Task: estimate the r2SCAN result for a (211)-oriented cubic ZrZn surface (Pm-3m).
Answer: work function 3.78 eV

Q: What does r2SCAN+rVV10 give for CdGaSbTe (R3m)?
A: The net magnetic moment is 0.00 μB per atom.

Q: What does r2SCAN+U, scaled to measurement give for monoclinic Ca3Al2TiSi3O13F2 (Cc) (ion: Mn2+)?
A: The energy of Mn²⁺'s emission from r2SCAN+U is 1.918 eV.

Q: What does r2SCAN give for triclinic ScTi7Nb8C16 (P-1)?
A: The formation energy is -0.83 eV per atom.

Q: What does r2SCAN+rVV10 give for cubic Zn3BeTe4 (P-43m)?
A: The elongation of the equilibrium shape is 1, the flatness of the equilibrium shape is 1, the share of the equilibrium shape on its main form of face is 99 %, the mean surface energy of the equilibrium shape is 0.46 J/m², the formation energy of a 5 nm particle is -0.402 eV per atom and the sphericity of the equilibrium shape is 0.906.

Q: What does r2SCAN+rVV10 give for a (010)-oriented orthorhombic Li2PdP2O7 surface (Imma)?
A: The semilocal electron affinity is 4.58 eV and the semilocal ionisation energy is 5.86 eV.

Task: estimate the HSE06 result for 2H-barium manganese trioxide (P6_3/mmc).
Answer: largest atomic moment 2.54 μB, magnetisation 0.00 T and lead of parallel spins over the best other order -117 meV per magnetic atom
Measurements on it find an ordered moment of 1.31 μB (for Mn, 1.7 K, neutron powder diffraction).

Task: estimate the the study of a defect (r2SCAN, against HSE06's band edges) result for a Se interstitial in orthorhombic MgSiAsP (I2_12_12_1).
Answer: defect's formation energy in mid-gap, under the growth that favours it 3.23 eV and interstitial's formation energy in mid-gap, from its element 1.63 eV